## trigonal KGeSb (space group P3m1)
DFT (PBEsol) results
volume: 31.2 Å³/atom

## L12 FePt$_{3}$
hybrid DFT (HSE06) results
remark: not the ground state; without LO-TO splitting
highest zone-center phonon: 189 cm-1

## tetragonal Ta$_{3}$ZrW$_{2}$ (space group P4/mmm), uniaxial strain ε = +2% along [001]
PET-OMAD-S (machine-learned potential) results
volume: 17.7 Å³/atom

## tetragonal InAl$_{2}$P$_{2}$As (space group I-4m2)
PBEsol+D3(BJ) results
volume: 22.2 Å³/atom

## triclinic Bi$_{4}$O$_{7}$ (space group P-1), -1.5% (100) biaxial strain
hybrid DFT (HSE06) results
calculated band gap: 2.14 eV
measured: unstrained Bi4O7 (P-1): band gap = 1.89 eV (optical gap quoted from earlier work)

## monoclinic InGa$_{3}$As$_{4}$ (space group Pm)
N12-SX results
calculated band gap: 0.88 eV
measured: In0.25Ga0.75As (alloy, F-43m): band gap = 1.18 eV (film, strained on GaAs, optical measurement)

## tetragonal MgRh$_{2}$AgB (space group P4/mmm)
SevenNet-l3i5 (machine-learned potential) results
formation energy: -0.22 eV/atom

## monoclinic Sn$_{3}$CSi$_{6}$ (space group Cm)
DFT (r2SCAN) results
volume: 21.7 Å³/atom